DFT results

RuGe2 in I4/mcm, No. 140 by PET-MAD-S 1.6 (machine-learned potential) → elastic stiffness c44 68.14 GPa, highest Γ-point phonon frequency of the simulation cell 263.7 cm⁻¹, Poisson's ratio (Hill) 0.295, aggregate compressional wave velocity V_P 4.954 km s⁻¹, polycrystalline transverse sound velocity 2.674 km s⁻¹, Debye temperature Θ_D from the average sound velocity 356.7 K
B20-type manganese monogermanide, ε_biax = -1% in the (111) plane by DFT-HSE06 → calculated energy gap 0.00 eV [experimental value: unstrained MnGe (P213): band gap = 0 eV (a metal, no gap)]